DFT results

Within HSE03, an ultrathin sheet of rhombohedral Bi1 Ge1 Sc1 Te4 in R3m (1 monolayer) (remark: doubtful) is found to have an ionisation energy of 6.08 eV.
Within GGA-PBEsol, a (100)-oriented orthorhombic As4 La5 P1 surface in Immm (8.6 Å thick layer) is found to have an ionisation energy of 3.38 eV.
An ultrathin sheet of Ge2 Pt1 Se2 Te2 was studied in vdW-DF3-opt1, where its ionisation energy equals 5.64 eV.
Within BLYP, the (10-11) surface of PbHfO3 in R-3 (13.9 Å film) is found to have an ionisation energy of 4.98 eV.
a (100)-oriented orthorhombic Ba1 Ni1 O2 surface in Cmcm (5.6 Å thick layer) was studied in HSE06, where its ionisation energy equals 3.77 eV.
a (010)-oriented monoclinic As1 Ga2 In2 P3 surface in Cm (4.0 Å thick layer) was studied in GGA-PBEsol, where its ionisation energy equals 5.63 eV.
Within HSE12s, a slab cut parallel to the (101) plane of H2 Ra2 Te1 (~8 Å thick, indexed on the ordered crystal's axes, outermost H replaced by I) is found to have an ionisation energy of 4.55 eV.
The (010) surface of Ga2Si2O7 in P21/c (9.4 Å film) was studied in GGA-PBEsol, where its ionisation energy equals 7.80 eV.
a (100)-oriented monoclinic Ba2 H1 I1 O1 surface in C2/m (6.1 Å thick layer) was studied in r²SCAN, where its ionisation energy equals 5.23 eV.
An ultrathin sheet of rhombohedral germanium selenide in R-3m (3-layer) was studied in LDA (remark: doubtful), where its ionisation energy equals 3.86 eV. In the lab, GeSe (orthorhombic (GeS-type, Pnma)) shows an ionisation energy of 5.47 eV (photoemission).
a (010)-oriented monoclinic O3 Sr1 V1 surface in P2<sub>1</sub>/m (7.9 Å thick layer) was studied in HSEsol, where its ionisation energy equals 4.62 eV.
a (11-20)-oriented trigonal As1 Ca1 Mg2 Sb1 surface in P3m1 (11.2 Å thick layer) was studied in GGA-PBEsol, where its ionisation energy equals 4.35 eV.